Calculated properties

monoclinic MgSnZn2O4 (C2/m), under 12 GPa by r2SCAN => lattice constant a 9.924 Å, cell parameter along the b axis 2.984 Å, unit-cell parameter c 5.865 Å, density ρ 6.560 g/cm3, average nearest-neighbor distance 2.075 Å, shortest center-to-vertex distance in the Mg coordination polyhedron 2.093 Å
trigonal ordered PtSe1.25Te0.75 (P3m1) by LDA (remark: doubtful: it includes the strain energy of another functional's geometry) => E_f -0.35 eV atom⁻¹
tetragonal ordered Ba0.5Sr0.5TiO3 (I4mm), (001) in-plane biaxial strain of +2.4%, no out-of-plane cell relaxation by r2SCAN => mean in-plane stress σ∥ (positive = tensile) 8.955 GPa
CeB3C3 (R3m), +3% biaxial strain in the (0001) plane by PBEsol => strain perpendicular to the (0001) plane -3.256 %
orthorhombic La4N2O3 (Pnnm) by SevenNet-l3i5 (machine-learned potential) => E_f -2.44 eV atom⁻¹
monoclinic Ti2NbVN4 (C2/m) by r2SCAN => E_f -1.58 eV atom⁻¹
orthorhombic ordered Hf0.25Zr0.75O2 (Immm), same cell size and shape as HfTi3O8 by PBE => average nearest-neighbor distance 2.003 Å, mean distance d_avg of the 6 nearest atoms from the Zr site 2.013 Å
tetragonal AgAu2N (P4/mmm), -0.5% (001) biaxial strain by PBEsol => lowest optical-branch frequency at the BZ center (negative for an imaginary mode) -34.49 1/cm
tetragonal CSi9 (I-4), +3% [100]/[001] shear strain by r2SCAN => average nearest-neighbor distance 2.131 Å, shortest center-to-vertex distance in the Si coordination polyhedron 1.932 Å, distance from Si to its farthest first-shell neighbor 2.379 Å
rutile (titanium(IV) oxide), -2.4% [001] uniaxial strain by PBE (remark: doubtful) => average electron effective mass 0.82 m₀ [expt.: unstrained TiO2 (anatase, I41/amd): electron mass = 1 m_e (approximate)]
Pb2SSe (Pmmn), at 1.5 GPa by rVV10 => mean atomic volume 28.1 Å^3/atom
Se (C2/m), at 1.5 GPa by PBE+D2 (remark: doubtful: it includes the strain energy of another functional's geometry) => enthalpy with the P3121 phase taken as zero 90.41 meV atom⁻¹
Mo6CaS8 (R-3), -1.6% uniaxial strain along [0001] by PBEsol (remark: doubtful) => average DOS within approximately ±0.4 eV of the Fermi level 0.458 states/eV per atom
tetragonal ordered InAs0.5P0.5 (P-4m2), -1% [001] uniaxial strain by revPBE+D3(BJ) => calculated band gap 0.00 eV
orthorhombic LaRe2SiC (Cmcm) by PBE => mean atomic volume 16.7 Å^3/atom
orthorhombic Ba3HfTi2O9 (Amm2), -1% [001] uniaxial strain by rSCAN (remark: doubtful) => harmonic mean of the directional hole effective masses 1.361 m₀
trigonal NbZr2Al3N6 (P3m1) by rVV10 => average DOS within approximately ±0.4 eV of the Fermi level 0.195 states/eV per atom
PbMn3V4O12 (Im-3) by PBE => average DOS within approximately ±0.4 eV of the Fermi level 0.420 states/eV per atom, spin polarization P close to the Fermi level 85.30 %, largest on-site spin moment 3.923 μB
CaPbTi2O6 (P4mm) by SevenNet-l3i5+D3(BJ) (machine-learned potential) => mean atomic volume 12.3 Å^3/atom
cubic perovskite strontium titanium trioxide, optimization started from an orthorhombic Pmmm cell by PBE => E − E(P4mm) 1.35 meV atom⁻¹
trigonal ordered GaSe0.75S0.25 (P3m1), +5.4% [11-20]/[0001] shear strain by vdW-DF => harmonic mean of the directional hole effective masses 0.265 m₀
tetragonal hafnium germanate (P-4m2) by HSEsol => calculated band gap 2.36 eV
fluorite-type strontium difluoride, -1.5% (001) biaxial strain by LDA => mean atomic volume 14.8 Å^3/atom [expt.: unstrained SrF2 (Fm-3m): volume = 15.54 Å³/atom (diffraction)]
tetragonal Ba3ZrHf2O9 (P4/mmm) by PBE => average electron effective mass 0.49 m₀
orthorhombic ordered Sn0.25Ge0.5Si0.25O2 (Pmmn) by LDA (remark: doubtful: it includes the strain energy of another functional's geometry) => energy relative to the Imm2 ordering -2.581 meV atom⁻¹
monoclinic KCoGe2O6 (C2/c) by PBE+U => largest on-site spin moment 3.060 μB
tetragonal Cd2ZnS3 (I-4m2), +1% [100] uniaxial strain by Stillinger-Weber (force field) => mean atomic volume 23.1 Å^3/atom
Ti3AlN4 (Pm-3m) by PBEsol => average DOS within approximately ±0.2 eV of the Fermi level 0.364 states/eV per atom, GH 186.5 GPa, Young's modulus (Voigt–Reuss–Hill average) 459.8 GPa, second-order elastic constant C11 547.4 GPa, second-order elastic constant C12 155.8 GPa, second-order elastic constant C44 180.6 GPa
rhombohedral P4Te3 (R-3m) by r²SCAN+rVV10 => mean atomic volume 22.5 Å^3/atom
rhombohedral titanium orthosilicate (R-3m) by SevenNet-0+D3(BJ) (machine-learned potential) (remark: without LO-TO splitting) => highest Γ-point phonon frequency 1115 1/cm
rhombohedral Bi3Sb2Te5 (R-3m) by PBEsol => lattice constant a 4.734 Å, unit-cell parameter c 48.00 Å, density ρ 8.065 g/cm3, average nearest-neighbor distance 3.157 Å, shortest center-to-vertex distance in the Sb coordination polyhedron 3.121 Å, distance from Sb to its farthest first-shell neighbor 3.153 Å
rhombohedral ordered ZnSn0.5Ge0.5O3 (R3) by HSE06@PBE => calculated minimum vertical band gap 3.507 eV